[DFT (PBE)] TiP-type ZrAs, under an applied pressure of 4 GPa: DOS near EF (about ±0.2 eV) = 0.310 states/eV per atom
[BLYP] HfTa₃C₄ (P4/mmm, No. 123): DOS near EF (about ±0.2 eV) = 0.333 states/eV per atom
[DFT (PBEsol)] fluorite-type LaH2 (Fm-3m), -1.5% biaxial strain in the (001) plane, other dimensions held: DOS near EF (about ±0.2 eV) = 0.310 states/eV per atom, average band velocity magnitude at EF = 5.172 10⁵ m/s, direction-averaged Drude plasma frequency = 4.025 eV, Drude ħω_p (ab-plane component) = 4.056 eV, c-axis Drude plasma frequency = 3.963 eV, orientation-averaged ρλ product = 16.36 10⁻¹⁶ Ω m²; vs experiment: LaH2 (Fm-3m): plasma energy 3.88 eV (film, ellipsometry)
[DFT (r2SCAN)] Pt: DOS near EF (about ±0.2 eV) = 1.772 states/eV per atom, average band velocity magnitude at EF = 4.277 10⁵ m/s